DFT results

AuCu₂Sn (space group Pmmn, orthorhombic) / PBEsol / volume 15.4 Å³ per atom
Sc₂PbS₄ (space group Pnma, orthorhombic), +1.2% biaxial strain in the (001) plane / PET-MAD-S 1.6 (machine-learned potential) / volume 22.1 Å³ per atom [experimental value: unstrained Sc2PbS4 (Pnma): volume = 21.40 Å³/atom (diffraction)]
CsCr₃F₁₀ (space group Fm3̄m, cubic) / PBE+U / volume 11.9 Å³ per atom
Ge₄SSe₃ (space group Pm, monoclinic), +2.4% biaxial strain in the (001) plane / rev-vdW-DF2 / volume 23.7 Å³ per atom
CdZn₂SSe₂ (space group Cm, monoclinic), -1% uniaxial strain along [100] / PBEsol / volume 23.3 Å³ per atom
Ba₂LaTaO₆ (space group R3̄, rhombohedral), +1% biaxial strain in the (0001) plane / PBE / volume 16.7 Å³ per atom
Y₂Sc₄InN₇ (space group I4mm, tetragonal) / PBEsol / volume 12.4 Å³ per atom
Pb₃MgNb₂O₉ (space group P3̄m1, trigonal) / BLYP / volume 14.0 Å³ per atom